Calculations on Rh3Pt4 in Immm (-2.4% uniaxial strain along [001]) with PET-MAD-S 1.6 (machine-learned potential) yield a cell volume per atom of 14.5 Å^3/atom.
With PET-MAD-S 1.6 (machine-learned potential), we obtain for Ag2CuSSiTe3 in Cm, monoclinic (remark: without LO-TO splitting) a highest Γ-point phonon frequency of 452 cm⁻¹.
Calculations on HfPtSnTe6 in P3m1, trigonal with r2SCAN+D3(BJ) yield a unit cell dimension a of 4.051 Å, a c of 18.61 Å, a mass density of 7.900 g/cc, a mean nearest-neighbour distance of 2.840 Å, a distance from platinum to the closest atom in its first coordination shell of 2.696 Å and a longest Pt bond length in the first coordination shell of 2.699 Å.
Calculations on ordered Ga0.25Al0.75P in Pmm2, orthorhombic ((100) plane strained biaxially by -0.75%) with GGA-PBEsol (remark: without LO-TO splitting) yield a highest Γ-point phonon frequency of 448 cm⁻¹.
Calculations on FGaSe in P63mc, hexagonal with GGA-PBEsol yield a hole effective mass (harmonic mean over directions) of 0.087 m₀.
With rev-vdW-DF2, we obtain for S4SnTe in P-1, triclinic (biaxially strained by +1% in the (100) plane, cell otherwise fixed) a theoretical energy gap of 0.82 eV.
Calculations on C14 Laves phase Re2U with r²SCAN yield a cell volume per atom of 17.9 Å^3/atom. Experiment gives it a volume of 18.24 Å³/atom (diffraction).
With GGA-PBEsol, we obtain for Fe3Al in Fm-3m (+1.5% uniaxial strain along [110], other dimensions held) an orbital magnetic moment of the most magnetic element of 0.056 μB, an energy difference ΔE with respect to the unstrained lattice of 2.408 meV per atom and a stress along the uniaxial loading direction (positive for tension) of 5.047 GPa.
Calculations on β-As2Ni with GGA-PBEsol yield a DOS near EF (about ±0.2 eV) of 0.409 states/eV per atom.
With GGA-PBEsol, we obtain for Co8RuIr in P3m1 a magnetic moment of 1.20 Bohr magnetons per atom.
Calculations on Ga6InP7 in R3, rhombohedral with MACE-MPA-0+D3(BJ) (machine-learned potential) yield a cell volume per atom of 21.0 Å^3/atom.
Calculations on La4MnPdN4 in Cmmm with HSE03 yield a theoretical energy gap of 0.00 eV.
With r2SCAN+rVV10, we obtain for Fe2Ge3La2Si in Cm, monoclinic a DOS near EF (about ±0.4 eV) of 0.541 states/eV per atom.
With HSE, we obtain for CS2 in P42/mnm, tetragonal (remark: doubtful) an electron effective mass of 1.05 m₀.
With PBE0, we obtain for HfSe4Sn in P-3m1, trigonal a theoretical energy gap of 1.83 eV.
With PET-MAD-S 1.6 (machine-learned potential), we obtain for AsSb2SeY4 in P2/m, monoclinic an E_f of -1.68 eV/atom.